Simulation summary

With PBEsol, we obtain for AlCdIr₂ [P4/mmm, #123] a bulk elastic modulus of 209 GPa. Calculations on MoSi₂Ti₃ [Cmmm, #65] with PBEsol yield a cell volume per atom of 14.6 A^3/atom. With PBEsol, we obtain for CaMg₃Te₄ [Pm3̄m, #221] an isotropic shear modulus μ (Hill approximation) of 29.47 GPa, a Young's modulus (Voigt–Reuss–Hill average) of 73.08 GPa, a maximum zone-centre phonon frequency ω_max of the modelled cell of 219.9 cm^-1, a CaTe–MgTe mixing energy (Fm3̄m endmembers as reference) of 38.44 meV/atom, a Poisson's ratio (Voigt–Reuss–Hill average) of 0.240 and a longitudinal wave velocity of the polycrystalline aggregate of 4.266 km s⁻¹. Calculations on TaW2Mo5 [I4/mmm] with EAM (force field) yield a lowest ω_opt(Γ) (< 0 if imaginary) of 119.4 cm^-1. With PBEsol, we obtain for alpha-germanium(II) telluride (under biaxial strain of -2.4% in the (101̄0) plane) (remark: doubtful: the gap is so narrow that the bands may be crossed or inverted) a theoretical band gap of 0.10 eV. When unstrained GeTe (R3m) is measured, the optical gap is 0.8 eV (crystalline, approximate absorption edge, probably Burstein-shifted above the true gap). Calculations on monoclinic barium carbonate [P2₁/m, #11] with PET-OMAD-S (machine-learned potential) (remark: without LO-TO splitting) yield a highest phonon wavenumber at q = 0 (without LO–TO splitting) of 1407 cm^-1. As measured, BaCO3 (Pnma) has a highest zone-centre phonon of 1520 cm⁻¹ (unpolarised Raman). With r²SCAN+SOC, we obtain for CHfSZr [P6₃mc, #186] a cell volume per atom of 15.2 A^3/atom. With r2SCAN, we obtain for ZrSiGe2O8 [Immm] (at 5 GPa) a theoretical band gap of 3.30 eV. Calculations on CuPdZr₂ [P4/mmm, #123] with r2SCAN yield a lowest ω_opt(Γ) (< 0 if imaginary) of 68.18 cm^-1. With LDA, we obtain for AgClCs₂ [Cmcm, #63] a lowest ω_opt(Γ) (< 0 if imaginary) of 17.18 cm^-1. Calculations on Au5Cd [P-62m] with r2SCAN yield an average DOS within approximately ±0.2 eV of the Fermi level of 0.264 states/eV per atom, an orientationally averaged unscreened plasma frequency of 8.326 eV, a basal-plane Drude plasma energy ħω_p of 8.141 eV, an intraband plasma frequency ωp (E ∥ c) of 8.685 eV, a direction-averaged resistivity scaling figure of merit (ρ0λ) of 9.516 10⁻¹⁶ Ω m² and a ρλ perpendicular to the c-axis of 9.662 10⁻¹⁶ Ω m². Calculations on TaMo2SiC4 [P3m1] with r2SCAN (remark: without LO-TO splitting) yield a highest phonon wavenumber at q = 0 (without LO–TO splitting) of 732 cm^-1. Calculations on Al₆AsP₅ [P4̄m2, #115] with rSCAN (remark: doubtful: it includes the strain energy of another functional's geometry) yield a heat of formation of -0.74 eV per atom. Calculations on CHf₂N [Pmma, #51] (same cell size and shape as Nb₂CN) with r2SCAN yield an electron-phonon coupling constant λ of 0.464 and an electronic mean free path ℓ at 300 K of 7.426 nm. Calculations on Ag₂Cu₃Zn [P4/mmm, #123] with PBEsol yield a cell volume per atom of 13.5 A^3/atom. With OFR2, we obtain for Sb2O2S [Pnnm] a cell volume per atom of 16.6 A^3/atom. Calculations on C₄Hf₃Nb [P4/mmm, #123] with HSE06 yield a heat of formation of -0.97 eV per atom. With WC, we obtain for ScRuRhGa [F-43m] an average DOS within approximately ±0.2 eV of the Fermi level of 0.690 states/eV per atom and an average Fermi velocity of 4.104 10⁵ m/s. With PBE0, we obtain for BeNa2I3Br [Cm] a theoretical lowest direct bandgap of 5.609 eV. With WC, we obtain for CoFeSn₄ [I422, #97] an average DOS within approximately ±0.4 eV of the Fermi level of 0.771 states/eV per atom, a spin polarisation of the electronic states near the Fermi level of -30.35 % and a max. atomic spin moment ms of 1.203 μ_B. With HSE06, we obtain for Al₂GaIr₂PdTi₃ [Amm2, #38] a theoretical band gap of 0.00 eV. Calculations on Mg₄S₂SeTe [I4̄2m, #121] with r2SCAN (remark: doubtful) yield a direction-averaged hole mass mh (harmonic mean) of 1.049 mₑ. With PBEsol, we obtain for AlHS [P6̄m2, #187] an average DOS within approximately ±0.2 eV of the Fermi level of 0.165 states/eV per atom and an average Fermi velocity of 7.670 10⁵ m/s. Calculations on AgAu₆ [P4/mmm, #123] with SevenNet-l3i5 (machine-learned potential) yield a cell volume per atom of 19.6 A^3/atom. Calculations on Pb4CdTe5 [I4/mmm] with HSE06 yield a heat of formation of -0.44 eV per atom. With MS-B86bl, we obtain for BaSrHgSb2 [Cmc21] a heat of formation of -0.90 eV per atom. With HSE06+D3, we obtain for ClF₄NO [I4cm, #108] a cell volume per atom of 14.3 A^3/atom. Calculations on Rb2NbSeCl5 [I4mm] (at 2 GPa) with r²SCAN+D3(BJ) yield a lowest ω_opt(Γ) (< 0 if imaginary) of 38.95 cm^-1, a mean high-frequency relative permittivity of 3.890 and a long-wavelength refractive index n∞ averaged over polarisation directions of 1.972. Calculations on GaMgRhTi [F4̄3m, #216] with LAK (remark: doubtful) yield a direction-averaged hole mass mh (harmonic mean) of 0.879 mₑ. With PBEsol, we obtain for Ag2Cu2TiS4 [I-42m] a bulk elastic modulus of 73 GPa. With SevenNet-l3i5 (machine-learned potential), we obtain for In₂O₂Sr₂Te₃ [C2/m, #12] a cell volume per atom of 27.1 A^3/atom. Calculations on TiRhCuPb [F-43m] with HSE06 yield a lowest ω_opt(Γ) (< 0 if imaginary) of 107.7 cm^-1.